Simulation summary

LDA predicts that NiPtV$_{2}$Si$_{2}$ (R3m) has a computed energy band gap of 0.00 eV. r²SCAN predicts that SiGe (Pmm2) has a computed energy band gap of 0.68 eV. Experiment gives Si0.5Ge0.5 (alloy, amorphous) an optical gap of 1.45 eV (film, hydrogenated a-Si,Ge:H, about 50 at.% Ge, glow discharge, Tauc plot). GW (G0W0@PBE) predicts that rock-salt NaBr (+2% uniaxial strain along [001]) has a computed energy band gap of 6.38 eV. In the lab, unstrained NaBr (Fm-3m) shows a band gap of 7.4 eV. B3LYP gives ZrSiO4 (F-43m) a computed energy band gap of 6.64 eV. When ZrSiO4 (I41/amd) is measured, the band gap is 7.1 eV (estimate from synchrotron-excited luminescence spectra).